HSE06 gives SnSi3Ge4 (R3m, no. 160) a computed E_g (direct) of 0.452 eV.
PBEsol predicts that the Sc-Rh-Zn-Cd compound ScRhZnCd3 (R3m, no. 160) has an enthalpy of formation of -0.17 eV per atom.
r2SCAN+D3(BJ) gives WV2S5Te (Cm, no. 8) a calculated density of 5.585 g/cm³, a nearest-neighbor distance averaged over all atoms of 2.388 angstrom, a cell parameter a of 12.79 angstrom, a b lattice parameter of 3.192 angstrom, a c of 9.892 angstrom and a conventional-cell β of 122.4 °.
BEEF-vdW predicts that AgAl2AsSe2 (I-4m2, no. 119) (remark: without LO-TO splitting) has an ω_max(Γ) of 390 cm^-1.
HSE06 gives the Mg-Ta-Cu compound MgTaCu2 (Fm-3m, no. 225) a DOS within ~0.2 eV of E_F of 0.391 states/eV per atom and an average band velocity magnitude at E_F of 6.119 10⁵ m/s.
SevenNet-0 (machine-learned potential) predicts that scheelite LuVO4 (-2.4% biaxial strain in the (110) plane) has a mean atomic volume of 11.3 Å³/atom. When unstrained LuVO4 (I41/amd) is measured, the volume is 12.80 Å³/atom (298 K, diffraction).
PBEsol gives RbTaSCl4 (C2, no. 5) a computed E_g of 2.30 eV.
r2SCAN predicts that tantalum niobium molybdenum carbide (TaNbMo2C3) (R3m, no. 160) has a resistivity ρ at 300 K of 62.9 μΩ·cm.
r2SCAN gives calcium bismuth oxide (Ca2Bi2O7) (C2/m, no. 12) a m_e* of 0.44 mₑ.
PET-MAD-S 1.6 (machine-learned potential) predicts that In2GeTe (I-42d, no. 122) (-0.8% biaxial strain in the (001) plane) has a lowest zone-center optical phonon frequency (negative if imaginary) of 38.56 cm^-1.
r2SCAN+rVV10 gives LiCuGa2Se3S (P1, no. 1) an enthalpy of formation of -0.85 eV per atom.
vdW-DF-C09 gives tin silicide (SnSi7) (P-4m2, no. 115) (-1.2% biaxial strain in the (001) plane) a computed E_g (direct) of 0.314 eV.
PET-OMAD-S (machine-learned potential) gives the Ta-Nb-Os-Rh compound Ta2NbOs3Rh6 (C2/m, no. 12) a mean atomic volume of 14.3 Å³/atom.
r2SCAN gives AgLaY (Cmcm) a calculated density of 6.535 g/cm³, a nearest-neighbor distance averaged over all atoms of 3.112 angstrom, a cell parameter a of 5.189 angstrom, a b lattice parameter of 12.54 angstrom, a c of 5.241 angstrom and an average of the 12 shortest interatomic distances from the Ag site of 3.373 angstrom.
r2SCAN predicts that the Fe-Al-Ga compound FeAlGa (Fdd2, no. 43) has a direction-averaged hole mass m_h (harmonic mean) of 0.271 mₑ, a maximum zone-centre vibrational frequency of the computational cell of 418.5 cm^-1 and a mixing energy relative to FeAl2 and FeGa2 in the Fddd structure of -25.19 meV/atom.
PBEsol predicts that InAl2As2Sb (Imm2) has a mean atomic volume of 26.4 Å³/atom.
PBEsol predicts that MgBeSn2P2As2 (P1, no. 1) (+1% biaxial strain in the (001) plane) has an energy relative to the unstrained structure of 1.283 meV/atom and a mean in-plane normal stress in the tension-positive convention of 0.874 GPa.
HSEsol gives cesium lithium manganese telluride (CsLiMnTe2) (I-4m2, no. 119) (-0.8% biaxial strain in the (001) plane) (remark: not the ground state) a net magnetic moment μ of 1.00 μB per atom.
HSE06+D3(BJ) gives Sn2PtS4Se2 (P3m1, no. 156) a computed E_g of 1.07 eV.
DD-r2SCANH gives zinc oxide (ZnO) (P4_2/mnm, no. 136) a computed E_g of 3.40 eV. As measured, ZnO (P63mc) has a band gap of 3.3 eV (298 K).
HSE06 predicts that PdNiCuSi (I-4m2) has a computed E_g of 0.00 eV.
LDA gives lead oxide (PbO2) (I4_1/amd, no. 141) a lowest zone-center optical phonon frequency (negative if imaginary) of 58.14 cm^-1.
PBEsol gives Mg2Cd5STe6 (R3m, no. 160) (-1.2% biaxial strain in the (0001) plane) a lowest zone-center optical phonon frequency (negative if imaginary) of 15.94 cm^-1.
HSE06 gives beta-MgAgSb (+1.5% biaxial strain in the (100) plane) (remark: without LO-TO splitting) an ω_max(Γ) of 197 cm^-1.
HSE12s predicts that HfTeH2 (R3m, no. 160) has a computed E_g of 0.77 eV.
LDA predicts that Sn3Ge4 (R-3m) has a computed E_g of 0.00 eV.
r2SCAN+rVV10 predicts that lithium magnesium thallium oxide (LiMgTlO3) (Imm2, no. 44) has a m_e* of 0.26 mₑ.
r2SCAN gives potassium manganese selenide (KMnSe2) (I-4m2, no. 119) (on the lattice of KMnTe2) (remark: doubtful: it relaxed to a cell whose proportions differ from the given one's by over 8%) a DOS within ~0.2 eV of E_F of 0.510 states/eV per atom, an average band velocity magnitude at E_F of 2.842 10⁵ m/s, a spin polarization around the Fermi energy of 100 % and a maximum local spin moment of 4.260 μ_B.
HSE06 predicts that Rb2TeBr4I2 (C2/m, no. 12) (on the lattice of K2TeBr4I2) has a computed E_g (direct) of 2.558 eV.
PBEsol gives MgCd2Ti3Ru3Ir3 (Imm2, no. 44) an enthalpy of formation of -0.33 eV per atom.
PET-OMat-S (machine-learned potential) predicts that NbCoIrSi2 (I-4m2) has an elastic stiffness constant C44 of 55.98 GPa, a ν_VRH of 0.333, a v_L (polycrystal) of 5.685 km s⁻¹, a transverse sound velocity v_t of the polycrystalline aggregate of 2.842 km s⁻¹ and a Θ_D (elastic) of 392.6 K.
HSE06 predicts that LaAgOS (Cmme) (on the lattice of LaAuOS) has a computed E_g (direct) of 2.696 eV.